First-principles data

YOI (P4/nmm, No. 129), ultrathin sheet, 3-layer-thick film by DFT-LDA => ionization energy 6.37 eV
Sc3BIn (R-3m), N substituting for B, 1 in 7 by GGA-PBEsol => lattice constant a 6.512 Å, lattice constant c 7.970 Å, mean distance from the doped site to its 6 nearest neighbours 2.246 Å, change in volume per atom -2.171 %
orthorhombic IrSi by r²SCAN => density of states within about 0.4 eV of the Fermi level 0.366 states/eV per atom
Ti2N2O (Cc) by GGA-PBE => volume 10.6 Å³ per atom
MnP, slab cut parallel to the (100) plane, thickness ≈ 8 Å by LDA (VWN) => magnetic moment 0.93 μB per atom
Hf2Zr2S5Se3 (Cm, No. 8), ultrathin sheet, 1 monolayer by PBE+D3(BJ) => electron affinity 5.24 eV
Si3Ge2Sn (P3m1), neutral Si-on-Sn antisite, 24-atom cell, from the pure elements by RPBE (remark: doubtful: it includes the strain energy of another functional's geometry) => formation energy -0.75 eV
Sb2Se3 (Pnma, No. 62) by PBE+D3 => volume 28.2 Å³ per atom; vs measured: volume 27.09 Å³/atom (diffraction)
alpha-GeTe (R3m, No. 160) by GGA-PBEsol => lattice constant a 4.156 Å, lattice constant c 10.43 Å, density 6.397 g/cm³, mean distance to the nearest neighbour 2.831 Å, shortest distance between two atoms 2.831 Å; vs measured: a = 4.162, c = 10.672 Å (polycrystal, 295 K, XRD), density 6.2 g/cm³
PtPdGeSi (Pmn21, No. 31), (100)-oriented surface, film 3.6 angstroms in thickness by GGA-PBEsol => density of states within about 0.2 eV of the Fermi level 0.581 states/eV per atom
BaSrHfZrO6 (Cm, No. 8) by DFT-LDA (remark: doubtful: it includes the strain energy of another functional's geometry) => energy of mixing from BaSrHf2O6 and BaSrZr2O6 in the Imm2 structure 0.135 meV/atom
CoAl2O4 (Fd-3m, No. 227) by GGA-PBEsol => largest spin moment on one atom 2.503 μB; vs measured: ordered moment 2.4 μB (spinel, powder, for Co, 1.6 K, zero-field 59Co NMR with measured hyperfine coupling)
tetragonal GeO2, (001)-oriented surface, film 10.2 angstroms in thickness by HSE06@PBE => ionization energy 8.38 eV
Sc5GaN6 (P2/m, No. 10) by GGA-PBE => calculated band gap 0.33 eV
MgGeN2 (R3m, No. 160), neutral germanium-on-magnesium antisite defect (GeMg), 28-atom supercell, elemental reference states by GGA-PBEsol => formation energy 2.09 eV
Ba2TiSnO6 (Fm-3m, No. 225) by GGA-PBE => highest zone-centre vibration of the computed cell 707.5 cm⁻¹
HfVB2 (Pmn21, No. 31) by r²SCAN+SOC => density of states within about 0.2 eV of the Fermi level 0.397 states/eV per atom
CoZnTe2 (P-4m2), neutral Co interstitial, under +3% of biaxial strain in the (001) plane, 32-atom cell by r²SCAN (remark: doubtful: the moment doesn't fit the electron count, so bands are partly filled on this k-mesh) => net spin moment of the cell 2.333 μB, largest spin moment on one atom 2.103 μB
Li2PdH4 (I4/mmm, No. 139), (101)-oriented surface, film 11.0 angstroms in thickness by HSE => calculated smallest direct gap 3.159 eV
SrF2, slab cut parallel to the (111) plane, thickness ~10 Å, H replacing the outermost F atoms by r²SCAN => electron affinity 0.95 eV
B20-type MnGe, (001)-oriented surface, film 4.8 angstroms in thickness by r²SCAN => density of states within about 0.2 eV of the Fermi level 0.528 states/eV per atom, spin polarisation near the Fermi level -26.98 %, largest spin moment on one atom 3.474 μB
TaNb2Si6 (C222, No. 21) by DFT-LDA => density of states within about 0.4 eV of the Fermi level 0.315 states/eV per atom
In2GaAs2Sb (Imm2, No. 44), (010)-oriented surface, film 12.9 angstroms in thickness by HSEsol => ionization energy 4.99 eV
InAlS3 (R3c, No. 161) by GGA-PBEsol => bulk modulus 88 GPa